| compound | space group | system | experiment | functional | remark | result |
|---|---|---|---|---|---|---|
| monoclinic Li2NiBr5 | Cm, monoclinic | - | - | HSE12 | - | largest on-site spin moment 1.149 μ_B |
| CsRbMgCrH6 | P3m1 | spins alternating (0001) planes | - | r²SCAN+rVV10 | - | largest on-site spin moment 1.592 μ_B; total energy with respect to the ferromagnetically initialized calculation -2.74 meV per Cr atom |
| pyrite-type NiF2 | - | spins tetrahedral | NiF2 (rutile, P42/mnm): ordered moment = 2 μB (for Ni) | PBEsol+U | - | largest on-site spin moment 1.730 μ_B; ΔE with respect to the FM-start solution -14.41 meV per Ni atom |
| tetragonal U4Te3O4 | I4/mmm, tetragonal | +4.5% uniaxial strain along [001] | - | PBEsol | - | largest on-site spin moment 1.896 μ_B; strain energy 3.947 meV/atom; stress along the uniaxial loading direction (positive for tension) 0.913 GPa |
| trigonal CsScMnI6 | P312, trigonal | +3% biaxial strain in the (0001) plane, other dimensions held | - | HSE06 | - | largest on-site spin moment 4.532 μ_B |
| orthorhombic Ga2CrTeO8 | Cmmm, orthorhombic | -1.2% biaxial strain in the (001) plane | - | LAK | - | largest on-site spin moment 2.161 μ_B |
| La6IrO12 | R-3 | +1% biaxial strain in the (0001) plane | - | mBEEF | - | largest on-site spin moment 1.582 μ_B |
| orthorhombic Gd2Ru4Ge5 | Cmcm, orthorhombic | - | - | PBE+U | - | largest on-site spin moment 6.920 μ_B |
| monoclinic Eu3Sn2Se2Te3 | C2/m, monoclinic | - | - | MS-PBEl | - | largest on-site spin moment 6.628 μ_B |
| BiCrBr6 | C2 | - | - | optB88-vdW+U | - | largest on-site spin moment 3.105 μ_B |
| monoclinic Na2VS2F | C2/m, monoclinic | - | - | HISS | - | largest on-site spin moment 1.854 μ_B |
| tetragonal perovskite SrRuO3 | I4/mcm, tetragonal | at 3 GPa | SrRuO3 (perovskite, Pnma) at ambient pressure: ordered moment = 1.4 μB (for Ru, neutron diffraction) | HSE06 | - | largest on-site spin moment 1.437 μ_B |
| monoclinic ordered MgMnS1.5Se0.5 | Cm, monoclinic | +3% uniaxial strain along [001] | - | TASK | - | largest on-site spin moment 4.514 μ_B |
| beta-Mn2V2O7 | - | -2.4% biaxial strain in the (001) plane, other dimensions held | unstrained Mn2V2O7 (alpha, triclinic, P-1): ordered moment = 5.19 μB (single crystal, for Mn, 4 K, single-crystal neutron diffraction refinement) | r²SCAN+SOC | - | largest on-site spin moment 4.428 μ_B; max. abs. orbital moment on a single atom 0.003 μ_B |
| spinel Ni2GeO4 | - | at 7.5 GPa | Ni2GeO4 (spinel, Fd-3m) at ambient pressure: ordered moment = 2.2 μB (for Ni, neutron diffraction) | r²SCAN | - | largest on-site spin moment 1.651 μ_B; median energy of optical transitions 8.105 eV |
| Co5BiO8 | R-3m | - | - | r²SCAN | - | largest on-site spin moment 2.680 μ_B |
| RbCuMnTe2 | I-4m2 | -2.4% uniaxial strain along [001] | - | r²SCAN | - | largest on-site spin moment 4.312 μ_B; strain energy 1.794 meV/atom; stress along the uniaxial loading direction (positive for tension) -0.782 GPa |
| CaMnSb2 | P4/nmm | - | - | TASK | - | largest on-site spin moment 4.308 μ_B |
| rhombohedral CdMoF6 | R-3, rhombohedral | +1.6% biaxial strain in the (0001) plane, other dimensions held | - | PBEsol | - | largest on-site spin moment 1.226 μ_B |
| monoclinic CaCoS2O8 | C2/m, monoclinic | +1% uniaxial strain along [100], other dimensions held | - | PBEsol | - | largest on-site spin moment 2.610 μ_B; strain energy 0.101 meV/atom; stress along the uniaxial loading direction (positive for tension) 0.867 GPa |
| triclinic NiAsO2 | P1, triclinic | spins alternating (110) planes | - | HSE06 | - | largest on-site spin moment 1.672 μ_B |
| orthorhombic VSe | Cmcm, orthorhombic | +3% uniaxial strain along [010] | - | r²SCAN | - | largest on-site spin moment 2.396 μ_B |
| cubic K2VBr6 | Fm-3m, cubic | spins alternating (111) planes | - | HSE06 | - | largest on-site spin moment 1.142 μ_B |
| cubic KMnCl3 | - | -2% biaxial strain in the (111) plane | unstrained KMnCl3 (β, Pnma): ordered moment = 3.78 μB (for Mn, spiral magnetic structure) | PBEsol | - | largest on-site spin moment 4.137 μ_B; strain energy 4.811 meV/atom; mean biaxial stress (tension positive) -1.340 GPa |
| tetragonal VHfS4 | I-4, tetragonal | spins alternating (001) planes | - | r²SCAN | - | largest on-site spin moment 0.963 μ_B |
| RbCrTe2O8 | P-3 | - | - | r²SCAN | - | largest on-site spin moment 2.809 μ_B |
| CsRbNiBr5 | Imm2 | - | - | HSE06 | - | largest on-site spin moment 1.113 μ_B |
| CsMnSb | P4/nmm | - | ordered moment = 4.31 μB (powder, for Mn, 10 K, neutron diffraction) | PBEsol | - | largest on-site spin moment 3.655 μ_B |
| hexagonal CsCoCl3 | P6_3/mmc, hexagonal | - | ordered moment = 3.11 μB (for Co, extrapolated to 0 K, by neutron diffraction, on a single crystal) | PBEsol+U | - | largest on-site spin moment 2.633 μ_B |
| CuAl2O4 spinel | - | -1% uniaxial strain along [111] | - | HSE06 | - | largest on-site spin moment 0.822 μ_B |
| C14H24N2NiO15P4 | C2/c | - | - | r²SCAN | - | largest on-site spin moment 1.687 μ_B |
| orthorhombic Co2SbPO6 | Cmcm, orthorhombic | - | - | PBEsol | not the ground state | largest on-site spin moment 2.575 μ_B |